Simulation summary

compound  symmetry  system  method  remark  result  measured
Ta5NbN6  Cm  neutral Ta vacancy (site 4 of 4), 24-atom cell  r2SCAN  doubtful  electronic DOS in a window of about ±0.4 eV centered on the Fermi energy 0.227 states/eV per atom  -
ordered Zr₀.₅Ti₀.₅N (11-20)  R-3m, #166  7.8 Å thick film  PBE  -  average distance from each atom to its closest neighbor 2.093 Å; geometric slab thickness excluding atomic radii 6.355 Å; separation of the closest pair of atoms 1.965 Å  -
Ga₃AlN₂P₂  Pm, #6  -  PBEsol  doubtful  Debye temperature Θ_D from the average sound velocity 511.6 K  -
ordered Sn₀.₂₅Si₀.₂₅Ge₀.₅  P3m1, #156  substitutional In on the Sn site (site 3 of 3), substituted fraction x = 1/9  PBEsol  -  cell parameter a 4.117 Å; c-axis length 20.27 Å; average bond length at the dopant site (4 nearest neighbors) 2.567 Å; relative change in volume per atom -0.242 %  -
Co2NiSi6  I4/mmm  (100) surface, 7.6 Å film  PBEsol  -  WF 5.1 eV  -
hafnium(IV) sulfide  -  neutral Hf monovacancy in a sheet, 36-atom cell, S-rich growth conditions  PBE  -  defect formation enthalpy ΔH_f 2.5 eV  -
gamma-GaSe  R3m  sheet, 1 layer  PBE+D3(BJ)  -  calculated band gap 2.1 eV  GaSe (R3m): band gap = 3.5 eV (film, doped, 1 layer, 77 K, Scanning tunnelling spectroscopy)
niobium monophosphide (110)  I4₁md, #109  4.7 Å thick film  r2SCAN  -  surface energy per unit area 2.1 J m-2  -